DFT results

t-zirconia, under uniaxial strain of +1% in the [001] direction; PBEsol (remark: without LO-TO splitting); top zone-centre optical mode 638 cm^-1 [lab value: unstrained ZrO2 (tetragonal, P42/nmc): highest zone-centre phonon = 648 cm⁻¹ (powder, Raman spectroscopy)]